Simulation summary

* Na2CdGeS4 (space group Pc, #7): DFT-PBE calculated band-gap energy 2.21 eV
* LuZrCl7 (space group P21/m): DFT-PBE total magnetic moment per atom 0.00 μB per atom
* ordered Rb1.5Na0.5BeF4 (space group P-3m1, #164): DFT-r2SCAN crystal density 3.53 g/cm3, signed distance to the hull of all other phases (positive above) -4 meV/atom, E_coh per atom 4.58 eV atom⁻¹
* Na2BeO2 (space group Ibam, #72): DFT-r2SCAN total magnetic moment per atom 0.00 μB per atom
* body-centered cubic Mo: the RPA on formation and cohesion (on PBE's orbitals) compound formation energy from RPA total energies -0.01 eV atom⁻¹, atomisation energy per atom within the random phase approximation (RPA) 6.41 eV atom⁻¹ [experiment: cohesive energy = 6.83 eV per atom (sublimation energy)]
* TlLaCu2O4 (space group P4/mmm, #123): r2SCAN+rVV10 bulk modulus 105 GPa
* Ca2MnFe2O8 (space group C2, #5): DFT-r2SCAN crystal density 4.14 g/cm3, signed distance to the hull of all other phases (positive above) 17 meV/atom, E_coh per atom 5.24 eV atom⁻¹
* GdTa2V2C5 (space group R-3m, #166): DFT-r2SCAN maximum local magnetic moment 6.89 μ_B, Js 0.00 T, absolute value of the spin polarization at EF 0.0 %, energy of the lowest non-ferromagnetic order relative to the ferromagnetic state -4 meV per magnetic atom
* Sc2Co2Pb (space group P4/mbm, #127), treated as non-magnetic: DFT-r2SCAN bulk modulus 104 GPa
* MgCrN2 (space group Pna2_1, #33): DFT-r2SCAN total magnetic moment per atom 0.50 μB per atom
* PtGeSe (space group Pca2_1, #29): r2SCAN+rVV10 V/N 18.4 Å3/atom [experiment: volume = 18.24 Å³/atom (diffraction)]
* CeRh4In3 (space group P4/mmm, #123): DFT-PBE modulus of elasticity in shear 19.7 GPa, Young's modulus E 56 GPa
* Ruddlesden-Popper Sr2ZrO4 (space group I4/mmm, #139): GW (G0W0@r2SCAN) calculated band-gap energy 5.40 eV
* Ba3Bi2TeO9 (space group P-3c1, #165): DFT-r2SCAN r2SCAN electronic dielectric constant 5.02
* Fe2Co (space group I4/mmm), transition: Curie: PBE force theorem, Monte Carlo Curie temperature TC from force-theorem exchange parameters 1741 K
* HgIBr (space group P2_1/m, #11): r2SCAN+D4 V/N 37.1 Å3/atom
* UAsS (space group P4/nmm, #129): DFT-r2SCAN V/N 21.4 Å3/atom [experiment: volume = 20.41 Å³/atom (diffraction)]
* TlPdBr3 (space group R-3c, #167): r2SCAN+rVV10 crystal density 6.74 g/cm3, signed distance to the hull of all other phases (positive above) 4 meV/atom, E_coh per atom 2.87 eV atom⁻¹, N(EF) 0.25 per eV per atom
* Na5MgSiAs (space group Pmma): DFT-PBE total magnetic moment per atom 0.00 μB per atom
* NaAg2FeF6 (space group Fm-3m, #225): r2SCAN+U ΔEf -2.10 eV atom⁻¹
* TiTa3B2N2 (space group Pmmn, #59): DFT-r2SCAN total magnetic moment per atom 0.00 μB per atom
* Li8O(AsO4)2 (space group P-1, #2): DFT-r2SCAN crystal density 2.94 g/cm3, E_coh per atom 4.32 eV atom⁻¹
* LaBS3 (space group Pna2_1, #33): DFT-r2SCAN V/N 21.3 Å3/atom
* NaBiO2 (space group C2/c, #15), treated as non-magnetic: DFT-PBE V/N 16.1 Å3/atom [experiment: NaBiO2 (C2/c): volume = 15.60 Å³/atom (diffraction)]